Calculated properties

According to DFT (r2SCAN), alumina (R3̄) (+1% uniaxial strain along [0001]) has a directional harmonic mean hole mass ⟨1/mh*⟩⁻¹ of 2.092 m_0.

At the CHGNet 0.3.0+D3(BJ) (machine-learned potential) level, a sheet of MoTe2 (remark: without LO-TO splitting) shows a highest-frequency Γ mode without LO–TO splitting of 249 1/cm.

According to DFT (r2SCAN), Ga2AlPAs2 (P3m1) (-0.75% biaxial strain in the (11-20) plane) has a lattice strain Δd/d0 of the (112̄0) planes of 0.418 %.

At the PET-OMat-S (machine-learned potential) level, CuAu-I ordered InGaAs2 (P-4m2) (remark: without LO-TO splitting) shows a highest-frequency Γ mode without LO–TO splitting of 229 1/cm.

At the DFT-PBEsol level, MgLu₂S₄ thiospinel shows a V/N of 23.0 A^3/atom. Experiment gives it a volume of 23.44 Å³/atom (diffraction).

At the PW91 level, GeSi₃O₈ (P2/m) (on the lattice of SnSi3O8) shows a directional harmonic mean hole mass ⟨1/mh*⟩⁻¹ of 1.375 m_0.

At the DFT (r2SCAN) level, the Hf-W compound HfW (Pm3̄m) (+2.4% biaxial strain in the (110) plane) (remark: without LO-TO splitting) shows a highest-frequency Γ mode without LO–TO splitting of 166 1/cm.

At the DFT-PBE level, Li₂TaNbO₆ (lithium tantalum niobium oxide) (Amm2) (+4.5% biaxial strain in the (100) plane) (remark: doubtful) shows a directional harmonic mean hole mass ⟨1/mh*⟩⁻¹ of 4.211 m_0.